DFT-PBE predicts that hexagonal NaSnP (P6₃mc, hexagonal) (remark: doubtful) has a ⟨ε∞⟩ of 10.52 and a static refractive index n(0) averaged over directions of 3.243. PET-OMat-S (machine-learned potential) gives tetragonal Cu₂CoNi (I-4m2, tetragonal) a C44 of 96.95 GPa, a polycrystalline Poisson's ratio ν (Hill average) of 0.330, a longitudinal sound velocity vl (polycrystalline) of 5.381 km s⁻¹, a transverse sound velocity vt of the polycrystalline aggregate of 2.711 km s⁻¹ and a Debye temperature from elastic wave velocities of 403.5 K. DFT-PBEsol predicts that PdPtNi6 (Pmm2) (no spin) has a cell volume per atom of 11.5 Å3/atom. PET-OMat-S (machine-learned potential) gives WTiSi2 (Imm2) (+1% uniaxial strain along [001]) a cell volume per atom of 14.8 Å3/atom. hybrid DFT (HSE06) gives orthorhombic Hf₂ZrCrN₄ (Pmm2, orthorhombic) a highest spin moment of any atom of 3.247 μ_B. DFT-PBEsol predicts that rhombohedral ordered Hf₀.₂Ti₀.₈N (R-3m, rhombohedral) ((0001) biaxial strain, ε = -2%) has a cell volume per atom of 9.5 Å3/atom. DFT (LDA) predicts that trigonal GeSi₅ (P3m1, trigonal) (-2% strain applied along the [0001] axis) has a calculated smallest valence-to-conduction band gap at the same k-point of 0.778 eV. HSE06@PBE predicts that tetragonal KTlI₂ (P4/mmm, tetragonal) has a calculated bandgap energy of 3.27 eV. BLYP gives tetragonal KLaTi₂O₆ (P4/mmm, tetragonal) a ΔE vs. Pmm2 order of 22.33 meV/atom. DFT (r2SCAN) gives cubic PbRuO₃ (Pm-3m, cubic) (at p = 7.5 GPa) a density of states at the Fermi energy of 0.267 states/eV per atom, a DOS spin polarization near EF of -48.94 % and a highest spin moment of any atom of 1.128 μ_B. MACE-MPA-0+D3(BJ) (machine-learned potential) predicts that monoclinic MgCd₂BeTe₄ (Cm, monoclinic) has a heat of formation of -0.40 eV/atom. DFT (LDA) predicts that orthorhombic Ti₂TaAl₃ (Pmmm, orthorhombic) has an electronic DOS in a window of about ±0.2 eV centered on the Fermi energy of 0.655 states/eV per atom. DFT-PBE gives cubic K₄SnTe₄ (P-43m, cubic) (remark: doubtful) an electron effective mass m* of 0.45 mₑ. DFT-PBE predicts that L10 NiFe ((001) biaxial strain, ε = -0.5%) has a net magnetization of 1.63 μ_B/atom. In experiments on unstrained Fe0.5Ni0.5 (alloy, Fm-3m), the saturation moment per atom is 1.56 μB (single crystal, 300 K, disordered, volume magnetization). MACE-MPA-0 (machine-learned potential) gives tetragonal MoWO₅ (I4mm, tetragonal) (remark: without LO-TO splitting) a top zone-centre optical mode of 908 cm⁻¹. DFT-PBEsol predicts that B2 RhAl (Pm-3m) has a heat of formation of -1.07 eV/atom. In the lab, it shows a formation enthalpy of -1.102 eV/atom (powder, direct synthesis calorimetry).